Calculated properties

Compound; Symmetry; Method; Remark; Atomic volume [Å^3/atom]; experimental value
Pb2Bi2Fe2ZrTiO12; C2; PBEsol; not the ground state; 13.6; -
Pb4SnSe3Te2; R3m, No. 160; MACE-MPA-0 (machine-learned potential); -; 31.7; -
NbMnB2; Amm2, No. 38; PBE; -; 10.0; -
MnP-type NiGe; -; PBEsol; -; 13.1; volume 13.40 Å³/atom (diffraction)
rock salt InN; Fm-3m, No. 225; MACE-MPA-0 (machine-learned potential); -; 12.9; InN (P63mc): volume 15.39 Å³/atom (diffraction)
CoAg; R-3m, No. 166; PET-OMat-S (machine-learned potential); -; 14.5; -
ScAlN2; P3m1, No. 156; PET-OMat-S (machine-learned potential); -; 12.6; -
M-YTaO4; C2/c, No. 15; PBEsol; -; 12.1; YTaO4 (P2/c): volume 12.25 Å³/atom (diffraction)